With r2SCAN+rVV10, we obtain for Nb2S9 [P-1] an average Bader charge of Nb of 1.70 e and an average Bader charge of S of -0.38 e. With r2SCAN+rVV10 shifted to the HSE06 gap, we obtain for C22H18CuLu2N2O18 [P-1] a static index of refraction (electronic only) of 1.69, an optical permittivity ε_opt of 2.85, a 589 nm refractive index of 1.71, a long-wavelength birefringence of 0.172, an optical anisotropy Δn (589 nm) of 0.188 and a V-number of 39. With r2SCAN + spin-orbit coupling, we obtain for Fr2NaIrF6 [Fm-3m] a spin-orbit split-off energy of 0.75 eV, a valence-band spin splitting of 0.00 meV, a valence-band spin-splitting strength α_v of 0.00 eV Å, a spin-orbit-induced spin splitting in the conduction band of 0.00 meV and a k-linear conduction-band spin-splitting coefficient of 0.00 eV Å. Calculations on CrHPd3 [Pm-3m] with r²SCAN yield a reflectivity for light of wavelength 450 nm of 42 %, a reflectivity for light of wavelength 550 nm of 42 %, a reflectivity for light of wavelength 633 nm of 52 % and a reflectivity for light of wavelength 650 nm of 54 %. With r²SCAN, we obtain for Ca2Cu5Ga4 [Fmmm] a formation enthalpy of -0.28 eV/atom. With r2SCAN+rVV10, we obtain for Br3FHg2 [C2/m] a volume of 29.6 Å^3/atom. With r²SCAN, we obtain for O7Si2Sm2 [P21/c] a volume of 12.0 Å^3/atom. In experiments on O7Si2Sm2 (P41), the volume is 12.43 Å³/atom (diffraction). With r²SCAN, we obtain for the 121Sb Mössbauer resonance in Ba3O12Sb2SrY2 [R3] an average Mössbauer isomer shift (IS) referenced to InSb of 8.41 mm/s. With r²SCAN, we obtain for CuO4PTl [C2/c] an energy above the hull (EAH) of 0.0 meV atom⁻¹, an E_coh per atom of 4.66 eV/atom, a volumetric mass density of 5.76 g/cm3 and a formation energy with SOC of -1.676 eV/atom. With r²SCAN, we obtain for IrNb14Pd [Cmmm] a bandwidth of hyperbolic dispersion of 0.00 eV and a mean imaginary part of the interband dielectric function from 800 to 2500 nm of 66. With r2SCAN+rVV10, we obtain for As3Ba3Sn [Pnma] an electric field gradient (EFG) V_zz at tin nuclei of -9.12 ×10²¹ V/m² and a tin electric field gradient (EFG) asymmetry parameter of 0.33. With r²SCAN, we obtain for Sr2MgNi4Ge3 [P-4m2] a g(E_F) of 0.65 per eV per atom.